DFT results

We ran rVV10 on ScGe<sub>2</sub>SbS<sub>5</sub> [#156] (remark: without LO-TO splitting) and found that its highest zone-center phonon frequency is 313 cm-1.
When rock-salt MnO [Fm-3m] is calculated with GGA-PBE (remark: not the ground state), the volume is 11.0 Å³/atom. In the lab, MnO (Fm-3m) shows a volume of 10.98 Å³/atom (diffraction).
When InAlO3 [P63/mmc] (+1% biaxial strain in the (0001) plane, other dimensions held) is calculated with rSCAN, the calculated smallest direct gap is 3.145 eV.
We ran PBE0@PBE on WMo<sub>2</sub>S<sub>6</sub> [#8] (+3% (001) biaxial strain) and found that its calculated smallest direct gap is 1.504 eV.
When Ru<sub>3</sub>Ga [#139] is calculated with r²SCAN, the density of states within about 0.2 eV of the Fermi level is 1.104 states/eV per atom and the mean Fermi velocity is 3.710 10⁵ m/s.
When CdHg<sub>2</sub>S<sub>3</sub> [#5] is calculated with PET-OMAD-S+D3(BJ) (machine-learned potential), the volume is 21.3 Å³/atom.
When HfSn3O6 [P4/mmm] is calculated with SevenNet-0 (machine-learned potential), the lowest optical phonon at the zone centre (negative if imaginary) is -176.8 cm⁻¹.
We ran PET-MAD-S 1.6 (machine-learned potential) on Ga<sub>3</sub>Al<sub>3</sub>NAs<sub>5</sub> [#6] (-2.4% uniaxial strain parallel to [001]) and found that its volume is 20.1 Å³/atom.
We ran WC on MnCoS<sub>2</sub> [#166] (+2% uniaxial strain parallel to [0001]) and found that its density of states within about 0.2 eV of the Fermi level is 0.720 states/eV per atom, its mean Fermi velocity is 3.099 10⁵ m/s, its spin polarisation near the Fermi level is -48.52 % and its largest spin moment on one atom is 3.823 μB.
We ran MACE-MPA-0+D3(BJ) (machine-learned potential) on HfSi<sub>2</sub>O<sub>6</sub> [#21] (-2% uniaxial strain parallel to [010]) and found that its energy relative to the unstrained cell is 1.431 meV/atom and its uniaxial stress, positive in tension is -1.322 GPa.
When NbWSi<sub>2</sub> [#47] (3 GPa) is calculated with r²SCAN, the lattice constant a is 3.366 Å, the lattice constant b is 3.848 Å, the lattice constant c is 4.548 Å, the density is 9.385 g/cm³ and the mean distance to the nearest neighbour is 2.556 Å.
We ran DFT-LDA on TaNS [#14] (remark: without LO-TO splitting) and found that its highest zone-center phonon frequency is 751 cm-1.
We ran GGA-PBE on CuPt-type In<sub>0.5</sub>Al<sub>0.5</sub>P (-4.5% (0001) biaxial strain) and found that its lattice constant a is 3.868 Å, its lattice constant c is 20.40 Å, its density is 3.841 g/cm³, its mean distance to the nearest neighbour is 2.393 Å, its shortest distance from P to its first shell of neighbours is 2.360 Å and its longest distance from P to its first shell of neighbours is 2.562 Å.
When berlinite (AlPO4) [P3121] is calculated with r²SCAN (remark: doubtful: it includes the strain energy of another functional's geometry), the formation energy is -2.92 eV/atom. Measurements on it find a formation enthalpy of -1734 kJ/mol (298.15 K, HF solution calorimetry of Juza et al.).
When BAs [#194] (-1.5% (0001) biaxial strain) is calculated with rev-vdW-DF2, the lattice constant a is 3.338 Å, the lattice constant c is 7.322 Å, the density is 4.029 g/cm³, the mean distance to the nearest neighbour is 1.927 Å, the shortest distance from B to its first shell of neighbours is 1.927 Å and the longest distance from B to its first shell of neighbours is 1.927 Å. Experiment gives unstrained BAs (zincblende, F-43m) a density of 5.22 g/cm³ (300 K).
We ran GGA-PBEsol on BaCo2P2 [I4/mmm] and found that its density is 6.087 g/cm³, its mean distance to the nearest neighbour is 2.410 Å, its lattice constant a is 3.741 Å, its lattice constant c is 12.36 Å and its mean distance from the Ba site to its 22 nearest neighbours is 3.574 Å. In experiments on BaCo2P2 (I4/mmm), a = 3.799, c = 12.391 Å.
We ran r²SCAN on ordered AlAs<sub>0.75</sub>Sb<sub>0.25</sub> [#160] (8 GPa) and found that its calculated smallest direct gap is 1.509 eV.
When rock salt LaAs is calculated with WC (remark: doubtful), the density of states within about 0.2 eV of the Fermi level is 0.113 states/eV per atom.
We ran GGA-PBEsol on Ge<sub>3</sub>C<sub>5</sub> [#215] and found that its bulk modulus is 225 GPa.
We ran PET-OMAD-S (machine-learned potential) on PtPdGe<sub>2</sub> [#26] (+1% uniaxial strain parallel to [001]) and found that its volume is 16.0 Å³/atom.
When SnSi5C6 [P3m1] (+1.5% biaxial strain in the (10-10) plane) is calculated with r²SCAN, the energy relative to the unstrained cell is 7.792 meV/atom and the mean in-plane stress, positive in tension is 7.334 GPa.
We ran EAM (force field) on CoAl [P3m1] (remark: doubtful: it relaxed to a cell whose proportions differ from the given one's by over 8%) and found that its volume is 13.7 Å³/atom.
We ran DFT-LDA on InGaSbAs [#160] and found that its volume is 27.9 Å³/atom.
When SnTe [Fm-3m] (on the lattice of GeTe) is calculated with GGA-PBEsol (remark: doubtful), the density of states within about 0.2 eV of the Fermi level is 0.117 states/eV per atom.
When Li<sub>2</sub>AgAuPd<sub>2</sub>O<sub>4</sub> [#25] (-1% (100) biaxial strain) is calculated with GGA-PBE, the lattice constant a is 3.025 Å, the lattice constant b is 4.398 Å, the lattice constant c is 19.06 Å, the density is 7.799 g/cm³, the mean distance to the nearest neighbour is 2.072 Å and the shortest distance from Ag to its first shell of neighbours is 2.221 Å.
We ran WC on rock salt SrO [#225] (4 GPa) and found that its calculated band gap is 3.19 eV. When SrO (Fm-3m) at ambient pressure is measured, the band gap is 5.8 eV.
We ran MACE-MPA-0 (machine-learned potential) on CrCo<sub>2</sub>NiB<sub>4</sub> [#6] and found that its formation energy is -0.31 eV/atom.
When GaAl2P3 [I-4m2] (on the lattice of GaAl2As3) is calculated with HSE06@PBE, the calculated band gap is 2.36 eV.
We ran PBE0@PBE on MgZn<sub>5</sub>S<sub>6</sub> [#156] (lattice fixed to that of CdZn<sub>5</sub>S<sub>6</sub>) and found that its calculated smallest direct gap is 4.142 eV.
When WMo<sub>2</sub>SnSe<sub>8</sub> [#187] (lattice fixed to that of WMo<sub>2</sub>VSe<sub>8</sub>) is calculated with GGA-PBEsol, the density of states within about 0.4 eV of the Fermi level is 0.192 states/eV per atom.
We ran CHGNet 0.3.0 (machine-learned potential) on cubic SrSnO3 [Pm-3m] and found that its lowest optical phonon at the zone centre (negative if imaginary) is -71.05 cm⁻¹.
When KLaTi<sub>2</sub>O<sub>6</sub> [#25] (+1.2% uniaxial strain parallel to [001]) is calculated with PET-OMAD-S (machine-learned potential), the volume is 12.1 Å³/atom.